First-principles data

[MACE-MPA-0 (machine-learned potential)] CdGa4Sb4S (R3m, #160): mean atomic volume = 29.2 Å^3/atom
[HSE06] Mo4IrRhCu2 (P4/mmm), -3% biaxial strain in the (001) plane: mean atomic volume = 13.5 Å^3/atom
[PBEsol] CaAuCd3 (I4mm, #107): mean atomic volume = 23.2 Å^3/atom
[PET-OMat-S (machine-learned potential)] Sn7Ga2O6 (C2/m, #12): mean atomic volume = 18.5 Å^3/atom
[PET-OMat-S (machine-learned potential)] Au4In3Sb (Cmmm, #65): mean atomic volume = 23.7 Å^3/atom
[BEEF-vdW] LuAgO2 (P63/mmc): mean atomic volume = 16.4 Å^3/atom
[r2SCAN] A15 V3Au, +1% uniaxial deformation along [001]: mean atomic volume = 14.3 Å^3/atom; vs experiment: unstrained V3Au (Pm-3m): volume 15.57 Å³/atom (diffraction)
[SevenNet-0+D3(BJ) (machine-learned potential)] As4SO7 (P-1), at 1.5 GPa: mean atomic volume = 14.7 Å^3/atom